crystal & space group & system & observed & method & remark & result \\
\hline
GaBNAs & P$\bar{6}$m2, #187 & - & - & MS0 & doubtful: it includes the strain energy of another functional's geometry & formation energy 0.13 eV per atom \\
ZnLi3 & Pm-3m & on the lattice of ZnAg3 & - & HSEsol & - & density of states within about 0.2 eV of the Fermi level 0.352 states/eV per atom; mean Fermi velocity 8.916 10⁵ m/s \\
ScAl2N3 & Imm2 & - & - & HSEsol & - & calculated band gap 3.71 eV \\
CaScZnGa & F-43m & - & - & DFT (r2SCAN) & - & volume 21.0 Å³ per atom \\
GaIn$_{2}$As$_{3}$ & P3m1, #156 & - & - & PBE0 & - & calculated smallest direct gap 1.005 eV \\
CdHg2Zn3S6 & P3m1 & - & - & DFT (r2SCAN) & - & formation energy -0.68 eV per atom \\
PdCu$_{2}$Ir$_{2}$ & C2/m, #12 & - & - & PET-MAD-S 1.6 (machine-learned potential) & - & volume 13.5 Å³ per atom \\
SiCN$_{2}$ & Pmn2$_{1}$, #31 & biaxial ε$_{∥}$ = +3%, (001) plane & - & optB88-vdW & - & energy relative to the unstrained cell 21.88 meV/atom; mean in-plane stress, positive in tension 11.31 GPa \\
Sr$_{3}$Ba$_{3}$P$_{3}$ICl$_{2}$ & Cm, #8 & - & - & hybrid DFT (HSE06) & - & calculated smallest direct gap 2.193 eV \\
WNi4 & I4/m & -2% uniaxial strain along [100] & - & PBEsol+DMFT & - & largest lasting moment of a d shell in the paramagnet 0.098 μB; largest instantaneous moment of a d shell 1.043 μB; mass enhancement of the quasiparticles 1.375 \\
PtZr$_{2}$S$_{2}$Se$_{4}$ & P3m1, #156 & - & - & HISS & - & calculated band gap 0.98 eV \\
B20 nickel monosilicide & - & (001) plane strained biaxially by -3%, remaining dimensions unchanged & NiSi (Pnma): highest zone-centre phonon = 398 cm⁻¹ (film, Raman scattering at room temperature) & MACE-MPA-0 (machine-learned potential) & without LO-TO splitting & highest zone-center phonon 428 cm⁻¹ \\
CoNiTe4 & P2/m & - & - & DFT (r2SCAN) & - & calculated band gap 0.00 eV \\
Ir2PdGa3 & P4/mmm & +1.5% shear strain between [100] and [001] & - & hybrid DFT (HSE06) & - & lowest optical phonon at the zone centre (negative if imaginary) 47.76 cm⁻¹ \\
CaHgF4 & P4/mmm & - & - & DFT (LDA) & - & electron effective mass 0.47 electron masses \\
AlNbHf$_{2}$ & P4/mmm, #123 & - & - & SCAN+rVV10 & - & density of states within about 0.2 eV of the Fermi level 1.113 states/eV per atom; mean Fermi velocity 2.971 10⁵ m/s \\